YIn₂N₃ [P-3m1, trigonal]
functional: DFT-PBE
bulk modulus: 156 GPa

magnesium oxide (MgO) [Pm-3n, cubic]
functional: rigid-ion Morse (force field)
bulk modulus: 94 GPa
measured: MgO (Fm-3m): bulk modulus 163.1 GPa (experimental value quoted from Sinogeikin and Bass)

ordered Sn₁.₅Ge₀.₅C [Cm, monoclinic]
functional: MACE-MPA-0 (machine-learned potential)
bulk modulus: 91 GPa

germanium-IV
functional: Tersoff (force field)
bulk modulus: 72 GPa
measured: Ge (diamond structure, Fd-3m): bulk modulus 77 GPa (single crystal)

Al6P5N [P31m]
functional: DFT-PBEsol
bulk modulus: 99 GPa

CuCo2AuSn2 [P-3m1]
functional: PET-OMat-S (machine-learned potential)
bulk modulus: 131 GPa

LiCo2Sn [Fm-3m]
functional: MACE-MPA-0 (machine-learned potential)
bulk modulus: 103 GPa

Ni₂CuAl₃ [P4mm, tetragonal]
functional: MACE-MPA-0 (machine-learned potential)
bulk modulus: 142 GPa